First-principles data

Crystal & Symmetry & System & Method & Remark & Result & experimental value \\
\hline
Ti3Hf2C2N3 & Imm2 & - & r²SCAN & - & volume 10.7 Å³/atom & - \\
ScInGaAlN$_{4}$ & No. 6 & - & HSE06 & - & computed band gap 3.04 eV & - \\
zinc-blende ZnSe & F-43m & +1% biaxial strain in the (001) plane, other dimensions held & PBEsol0 & - & computed smallest direct gap 2.405 eV & unstrained ZnSe (zincblende, F-43m): band gap = 2.7 eV (298 K) \\
AlV & P-6m2 & - & PBE & - & computed band gap 0.00 eV & - \\
In$_{8}$Te$_{2}$Se$_{5}$S & - & isolated sheet & HSE06@PBE & - & computed band gap 2.27 eV & - \\
In3GaAl2P6 & P3m1 & - & GFN1-xTB (tight binding) & - & bulk modulus 69 GPa & - \\
Cs$_{6}$OCl$_{4}$ & No. 167 & - & PBEsol & doubtful & hole mass (harmonic mean over directions) 5.522 m_e & - \\
MnHfO$_{3}$ & No. 148 & - & SevenNet-l3i5 (machine-learned potential) & - & shear modulus (Hill average) 50.53 GPa; Young's modulus (Hill average) 135.7 GPa; Poisson's ratio (Hill average) 0.343; longitudinal speed of sound in a polycrystal 5.309 km/s; transverse speed of sound in a polycrystal 2.597 km/s; elastic Debye temperature 374.5 K & - \\
LiCoF$_{4}$ & No. 14 & -2% uniaxial strain along [100] & PBE & not the ground state & largest spin moment on one atom 3.115 μB; energy relative to the unstrained cell 1.067 meV/atom; uniaxial stress, positive in tension -1.190 GPa & unstrained LiCoF4 (P21/c): ordered moment = 3.62 μB (for Co, 2 K, neutron powder diffraction) \\
In$_{7}$P$_{5}$As$_{2}$ & No. 5 & C2 order with 43% unlike pairs & r²SCAN & - & density 4.964 g/cm³; mean distance to the nearest neighbour 2.569 Å; lattice constant a 13.33 Å; lattice constant b 5.962 Å; lattice constant c 9.429 Å; β of the conventional cell 98.14 ° & - \\
MoSeTe & No. 164 & +0.5% biaxial strain in the (0001) plane & rev-vdW-DF2 & - & energy relative to the unstrained cell 0.488 meV/atom; mean in-plane stress, positive in tension 0.858 GPa & - \\
Pt2Co2SiPd3 & Pm & - & r2SCAN+rVV10 & - & density of states within about 0.2 eV of the Fermi level 0.611 states/eV per atom; spin polarisation near the Fermi level -42.99 %; largest spin moment on one atom 2.053 μB & - \\